Simulation summary

SevenNet-0 (machine-learned potential) gives Ga$_{7}$AlN$_{5}$As$_{3}$ [P3m1, No. 156] a formation energy of -0.17 eV per atom.

GLLB-SC gives ZnPbSSe [P-6m2, No. 187] an electron effective mass of 0.36 electron masses.

HSE06 predicts that Cd$_{3}$Se$_{2}$Te [P3m1, No. 156] (+1.5% biaxial strain in the (0001) plane) has a theoretical smallest direct gap of 1.019 eV, an energy relative to the unstrained cell of 3.376 meV/atom and a mean in-plane stress, positive in tension of 1.146 GPa.

r2SCAN predicts that KAlSbH [R3m, No. 160] has a hole mass (harmonic mean over directions) of 0.279 m_e.

PBEsol predicts that MoNi [Pmma] (on the lattice of MoPt) (remark: without LO-TO splitting) has a highest zone-center phonon of 158 cm⁻¹.

r2SCAN gives In$_{4}$PAs$_{2}$Sb [I-42m, No. 121] a formation energy of -0.34 eV per atom.

B1WC predicts that Li$_{2}$PdO$_{3}$ (lithium palladium oxide) [C2/m, No. 12] has a theoretical smallest direct gap of 3.169 eV. Experiment gives it a band gap of 2.29 eV (UV-vis diffuse reflectance).

r²SCAN+SOC gives intermetallic Ti$_{2}$CuPb [P4/mmm, No. 123] a density of states within about 0.2 eV of the Fermi level of 0.949 states/eV per atom.

r2SCAN gives CdZnSi$_{2}$Sb$_{2}$P$_{2}$ [C2, No. 5] a volume of 24.2 Å³ per atom.

rev-vdW-DF2 gives Mg$_{2}$Ga$_{2}$Se$_{5}$ (magnesium gallium selenide) [P-3m1, No. 164] a volume of 23.6 Å³ per atom.

optB88-vdW predicts that TaV4W [F-43m] has a density of states within about 0.2 eV of the Fermi level of 0.413 states/eV per atom.

LDA (VWN) gives intermetallic FeIr$_{3}$ [P4/mmm, No. 123] (+3.6% biaxial strain in the (110) plane) a theoretical band gap of 0.00 eV.

MACE-MPA-0 (machine-learned potential) gives ScCuOS [R-3m] a lowest optical phonon at the zone centre (negative if imaginary) of 95.99 cm⁻¹.

PBEsol predicts that BaO [P63/mmc] (at 2 GPa) has a theoretical band gap of 2.18 eV. Experimentally, BaO (Fm-3m) at ambient pressure has a band gap of 3.95 eV.

rMS-RPBEl gives WP2 [C2/m] (+1.5% biaxial strain in the (100) plane) a volume of 14.9 Å³ per atom. In the lab, unstrained WP2 (C2/m) shows a volume of 14.60 Å³/atom (diffraction).

PBEsol gives CaSn$_{2}$Te$_{3}$ (calcium tin telluride) [P-3m1, No. 164] (remark: without LO-TO splitting) a highest zone-center phonon of 185 cm⁻¹.